Calculations on LiAg3Pd2H4 (Amm2) (-1% uniaxial strain along [100]) with r2SCAN meta-GGA yield a volume of 11.2 Å³ per atom.
With GFN1-xTB (tight binding), we obtain for SiSn (#186) a volume of 27.5 Å³ per atom.
With DFT (PBEsol), we obtain for PbRbI2Br (#47) (relaxed from P21/m) a volume of 43.2 Å³ per atom.
Calculations on MoNbSe4 (molybdenum niobium selenide) (#187) (+0.8% biaxial strain parallel to (0001)) with GFN1-xTB (tight binding) yield a volume of 19.0 Å³ per atom.
Calculations on ZrCS (#12) (+1% biaxial strain parallel to (001)) with PET-OMat-S (machine-learned potential) yield a volume of 15.2 Å³ per atom.
With DFT (PBEsol), we obtain for Ga2AlN3 (gallium aluminum nitride) (#156) (uniaxial strain ∥ [0001]: +2.4%) a volume of 11.2 Å³ per atom.
With CHGNet 0.3.0+D3(BJ) (machine-learned potential), we obtain for Pb2ZrTiO6 (lead zirconate titanate 50/50) (#99) a volume of 13.9 Å³ per atom.
With DFT-LDA, we obtain for rutile TiO2 (P42/mnm) (-1.5% biaxial strain in the (100) plane) a volume of 10.0 Å³ per atom. When unstrained TiO2 (P42/mnm) is measured, the volume is 10.41 Å³/atom (diffraction).
With MACE-MPA-0 (machine-learned potential), we obtain for HfTe2 (Pa-3) a volume of 29.9 Å³ per atom.
With MACE-MPA-0 (machine-learned potential), we obtain for KYTi2O6 (P4/mmm) (at 3 GPa) a volume of 11.7 Å³ per atom.
Calculations on ZnFe4B4Si (#65) (NM calculation) with DFT (PBEsol) yield a volume of 8.5 Å³ per atom.
With DFT (PBE), we obtain for SrScCu10 (P6/mmm) (at 16 GPa) a volume of 13.4 Å³ per atom.
With DFT (PBE), we obtain for LaYTa2O8 (lanthanum yttrium tantalum oxide) (#5) (+1.5% biaxial strain parallel to (001)) a volume of 13.5 Å³ per atom.
With r2SCAN+rVV10, we obtain for AlGaN2 (P3m1) a volume of 10.8 Å³ per atom.
With DFT (PBE), we obtain for In7P3Sb4 (#44) (uniaxial strain ∥ [100]: +1%) a volume of 32.1 Å³ per atom.
With DFT (PBEsol), we obtain for GaAl2N3 (gallium aluminum nitride) (#156) a volume of 10.8 Å³ per atom.